We ran r2SCAN+SOC on Pd4AuCuSn2 (space group Pmmm) and found that its cell volume per atom is 16.1 Å³/atom.

We ran r2SCAN on CsInTlBi (space group R3m) and found that its cell volume per atom is 41.8 Å³/atom.

We ran EAM (force field) on FePdCu2 (space group I-4m2) and found that its cell volume per atom is 12.7 Å³/atom.

When CsCl-type CdO (at 12 GPa) is calculated with PET-OMAD-S (machine-learned potential), the cell volume per atom is 11.2 Å³/atom. In the lab, CdO (Fm-3m) at ambient pressure shows a volume of 12.94 Å³/atom (diffraction).